Calculated properties

formula & symmetry & system & theory & V/N [Å3/atom] & experimental value \\
\hline
CsZr$_{2}$N$_{3}$ & P$\bar{3}$m1 & - & r²SCAN & 15.7 & - \\
TiTaC & P$\bar{3}$m1 & - & r²SCAN & 13.5 & - \\
SrGaGeN$_{3}$ & P2$_{1}$ & - & r²SCAN & 13.7 & - \\
Sc$_{6}$CN$_{2}$ & P$\bar{3}$1m & - & GGA-PBEsol & 16.3 & - \\
Pa$_{2}$HfSiN$_{2}$ & I$\bar{4}$m2 & non-spin-polarized & r²SCAN & 15.7 & - \\
anatase HfO$_{2}$ & - & - & r²SCAN & 14.0 & HfO2 (P21/c): volume 11.53 Å³/atom (diffraction) \\
Ni & - & non-spin-polarized & r²SCAN & 10.4 & Ni (Fm-3m): volume 10.94 Å³/atom (293 K, diffraction) \\
Al13Ta3O21 & P-3 & - & r²SCAN & 9.2 & - \\